Calculated properties

Crystal	Symmetry	System	experiment	Method	Mean atomic volume [A^3/atom]
ordered Ge0.875Si0.125	P3m1, trigonal	-0.5% biaxial strain in the (0001) plane	-	GFN1-xTB (tight binding)	23.9
Ga5InN6	Cm, monoclinic	-0.5% biaxial strain in the (001) plane	-	SevenNet-0 (machine-learned potential)	12.3
ordered Ta0.25Nb0.75O2	P2/m, monoclinic	-	-	PBEsol	11.7
L10 FeNi	P4/mmm, tetragonal	-	volume 11.49 Å³/atom (diffraction)	EAM (force field)	10.3
GaLiP2Sr	I-4m2, tetragonal	-1% uniaxial strain along [110]	-	SevenNet-l3i5 (machine-learned potential)	20.1
CrN2Ta	P3m1, trigonal	spins alternating (10-11) planes	-	PBEsol	11.2
B20 RuGe	P213	at 1.5 GPa	-	r²SCAN	14.2
CuZr	Cm, monoclinic	+1.6% uniaxial strain along [100]	-	MACE-MPA-0 (machine-learned potential)	17.9